First-principles data

[vdW-DF-C09] Fe3In2 [R-3m, no. 166] (remark: doubtful: it includes the strain energy of another functional's geometry): formation energy = 0.17 eV per atom
[GGA-PBEsol] ZrSi3O8 [C222, no. 21]: formation energy = -2.73 eV per atom
[PBE0] brookite TiO2 [Pbca], +1.6% biaxial strain in the (010) plane, other dimensions held: theoretical smallest direct gap = 4.587 eV [experimental value: unstrained TiO2 (brookite, Pbca): band gap 3.2 eV (direct)]
[SevenNet-l3i5 (machine-learned potential)] Li2MnO2 [P-3m1]: volume = 9.6 Å³ per atom [experimental value: volume 9.38 Å³/atom (diffraction)]
[rigid-ion Morse (force field)] SrBaZr2O6 [Amm2, no. 38] (remark: doubtful): shear modulus (Hill average) = 101.6 GPa, Young's modulus (Hill average) = 256.8 GPa, Poisson's ratio (Hill average) = 0.263, longitudinal speed of sound in a polycrystal = 7.427 km/s, transverse speed of sound in a polycrystal = 4.210 km/s, elastic Debye temperature = 570.6 K
[LAK] TiWO5 [Amm2] (remark: doubtful: the gap is so narrow that the bands may be crossed or inverted): theoretical smallest direct gap = 0.529 eV
[PET-OMat-S (machine-learned potential)] TiMoIrAg [Pmm2, no. 25] (remark: without LO-TO splitting): highest zone-center phonon frequency = 248 cm⁻¹
[PET-MAD-S 1.6 (machine-learned potential)] Hf3Nb3CN5 [P2/m, no. 10]: volume = 11.4 Å³ per atom
[PBE+D3(BJ)] beta-GaS: formation energy = -0.73 eV per atom [experimental value: formation enthalpy -209.2 kJ/mol (hexagonal, 298 K)]
[GGA-PBEsol] CaCu2Ge2 [I4/mmm, no. 139]: theoretical band gap = 0.00 eV
[PET-OMAD-S+D3(BJ) (machine-learned potential)] monoclinic GaAlO3 [C2/m, no. 12]: volume = 9.7 Å³ per atom
[GGA-PBEsol] PbHgSSe [P3m1, no. 156]: formation energy = -0.25 eV per atom
[GGA-PBE] ErCo2Pb7 [I4/mmm, no. 139]: volume = 25.6 Å³ per atom
[HSE06@PBE] MgSnSi2O7 [C2, no. 5], under +1.12% shear between [001] and [010]: theoretical band gap = 5.09 eV
[GGA-PBEsol] TiTa2 [Fd-3m, no. 227] (remark: without LO-TO splitting): highest zone-center phonon frequency = 262 cm⁻¹
[SevenNet-0 (machine-learned potential)] MnFeNi [Cm, no. 8], uniaxial strain ε = +0.75% along [010]: energy relative to the unstrained cell = 0.549 meV/atom, uniaxial stress, positive in tension = 2.122 GPa